SnGe$_{5}$SeTe$_{5}$ (Cm), +1.5% uniaxial strain along [001] by PET-OMat-S (machine-learned potential) -> strain-induced change in total energy 0.829 meV per atom, tension-positive uniaxial stress 0.653 GPa
Ti$_{3}$HfCN$_{3}$ (P4/mmm) by OFR2 (remark: doubtful: it includes the strain energy of another functional's geometry) -> E$_{form}$ -1.74 eV per atom
intermetallic La$_{4}$PdCuZn$_{2}$ (P$\bar{6}$m2) by HSE06+D3(BJ) (remark: doubtful: it relaxed to a cell whose proportions differ from the given one's by over 8%) -> density of electronic states g(E) within roughly 0.2 eV on either side of the Fermi level 0.872 states/eV per atom
In$_{3}$Al$_{3}$P$_{2}$Sb$_{3}$As (P1) by MACE-MPA-0 (machine-learned potential) -> volume per atom 28.2 Å³/atom
C$_{5}$H$_{7}$N$_{3}$O$_{3}$ (P2$_{1}$/c), at 6 GPa by SevenNet-0+D3(BJ) (machine-learned potential) -> min. optical phonon freq. at Γ (imag. as negative) 56.20 cm^-1
intermetallic GdPd$_{2}$Ga$_{3}$ (P6/mmm) by HSE06 -> E$_{form}$ -0.88 eV per atom
indium gallium scandium nitride (In$_{4}$GaScN$_{6}$) (P3) by SevenNet-l3i5+D3(BJ) (machine-learned potential) -> bulk modulus 136 GPa
intermetallic Sc$_{5}$Ag$_{4}$Al (P4/mmm), +0.75% biaxial strain in the (100) plane by LDA -> density of electronic states g(E) within roughly 0.2 eV on either side of the Fermi level 0.780 states/eV per atom, strain-induced change in total energy 0.505 meV per atom, average of the two in-plane principal stresses (tension taken as positive) 0.618 GPa
cadmium platinum fluoride (CdPtF$_{6}$) (P$\bar{3}$1c) by SOGGA11 (remark: doubtful: it includes the strain energy of another functional's geometry) -> E$_{form}$ -1.47 eV per atom
intermetallic Ca$_{3}$HfRh$_{8}$ (P3m1) by r²SCAN -> E$_{form}$ -0.48 eV per atom
C8H10N2O3 (Cc), at 8 GPa by PET-OMat-S+D3(BJ) (machine-learned potential) -> volume per atom 7.1 Å³/atom [observed: C8H10N2O3 (Cc) at ambient pressure: volume 10.17 Å³/atom (223 K, diffraction)]
titanium palladium germanide (TiPdGe) (F$\bar{4}$3m) by r²SCAN -> bulk modulus 149 GPa
CsH$_{3}$Cu$_{2}$S$_{2}$O$_{10}$ (C2/m) by r²SCAN -> mean distance between the cesium site and the 8 closest atoms 3.164 Å
Ba$_{3}$Ag$_{3}$Cd$_{2}$InGe$_{6}$ (F222) by PET-OMat-S (machine-learned potential) (remark: without LO-TO splitting) -> top zone-centre optical mode 194 cm^-1
PtSSe (P3m1), -1% uniaxial strain along [11-20] by r2SCAN+D3(BJ) -> calculated band gap 0.26 eV
intermetallic Pt$_{2}$NiAg$_{3}$ (C2/m), on the lattice of Pt2NiCu3 by r2SCAN+rVV10 -> density of electronic states g(E) within roughly 0.2 eV on either side of the Fermi level 0.466 states/eV per atom
sodium aluminum tungstate (NaAlW$_{2}$O$_{8}$) (P$\bar{3}$m1) by AM05 -> E$_{form}$ -2.32 eV per atom
Nb$_{3}$MoSe$_{2}$Te$_{6}$ (P3m1) by r2SCAN+rVV10 -> density of electronic states g(E) within roughly 0.4 eV on either side of the Fermi level 0.638 states/eV per atom
Mg2CoCuN2 (Pmmm) by r²SCAN -> density of electronic states g(E) within roughly 0.4 eV on either side of the Fermi level 0.169 states/eV per atom, maximum local spin moment 1.521 μB
Cu$_{3}$AsS$_{2}$Se$_{2}$ (Fmm2), +2.4% biaxial strain in the (100) plane by r²SCAN -> volume per atom 20.3 Å³/atom
Au2Al3Zn (Pn-3m) by rSCAN (remark: doubtful) -> density of electronic states g(E) within roughly 0.4 eV on either side of the Fermi level 0.339 states/eV per atom
AgPd7Al8 (Cm) by AM05 (remark: doubtful: it includes the strain energy of another functional's geometry) -> E$_{form}$ -0.62 eV per atom
C$_{2}$N$_{2}$Te (Cmce) by r2SCAN+D4 -> conduction-band effective mass 1.38 m_e
H$_{8}$TiN$_{2}$F$_{6}$ (P$\bar{3}$m1), at 3 GPa by PET-OMat-S+D3(BJ) (machine-learned potential) -> volume per atom 7.8 Å³/atom [observed: H8TiN2F6 (P-3m1) at ambient pressure: volume 8.39 Å³/atom (diffraction)]
gold bismuth selenide (Au$_{3}$BiSe$_{4}$) (I$\bar{4}$2m) by MVS -> density of electronic states g(E) within roughly 0.2 eV on either side of the Fermi level 0.623 states/eV per atom
SbInO$_{3}$ (Cm) by PBEsol (remark: doubtful: it relaxed to a cell whose proportions differ from the given one's by over 8%) -> min. optical phonon freq. at Γ (imag. as negative) 125.3 cm^-1, one-third of the trace of the high-frequency dielectric tensor 4.492, energy at which optical absorption first reaches 10 per micrometre 3.707 eV, optical reflectivity at a wavelength of 589 nm 15.71 %, n at 589 nm 2.313, extinction coefficient k at 589 nm 0.000
nickel iron titanium oxide (NiFe$_{2}$TiO$_{6}$) (R3) by PBEsol -> density of electronic states g(E) within roughly 0.2 eV on either side of the Fermi level 0.514 states/eV per atom, spin polarization P close to the Fermi level -94.55 %, VRH shear modulus G 76.32 GPa, Young's modulus E in the Hill approximation 205.0 GPa, elastic modulus C$_{11}$ 325.1 GPa, elastic modulus C$_{12}$ 157.4 GPa
Al4PNSb2 (I-42m) by MACE-MPA-0 (machine-learned potential) -> elastic modulus C$_{44}$ 33.63 GPa, Voigt-Reuss-Hill Poisson ratio ν$_{VRH}$ 0.368, v$_{L}$ (polycrystal) 5.477 km s⁻¹, shear sound speed (polycrystalline) 2.499 km s⁻¹, Θ$_{D}$ (elastic) 302.9 K
lanthanum bismuth oxide (LaBiO$_{3}$) (C2/m) by MACE-MPA-0 (machine-learned potential) -> E$_{form}$ -2.44 eV per atom
barium palladium oxide (BaPdO$_{3}$) (P6$_{3}$/mmc) by optB86b-vdW (remark: doubtful: it includes the strain energy of another functional's geometry) -> E$_{form}$ -1.69 eV per atom
intermetallic MoCo$_{2}$Al (Fm$\bar{3}$m) by PBEsol+DMFT -> max. long-lived d moment (PM state) 0.657 μB, maximum instantaneous local moment of a d shell 1.771 μB, ratio of the quasiparticle effective mass to the band mass 2.065
intermetallic FeCo$_{2}$NiPd (P$\bar{1}$), P-1 order with 80% unlike pairs by PBEsol -> E$_{form}$ 0.04 eV per atom